First-principles data

In experiments on SnS (Pnma), the volume is 24.31 Å³/atom (diffraction). When TlI-type SnS is calculated with DFT (PBEsol), the mean atomic volume is 23.0 Å3/atom.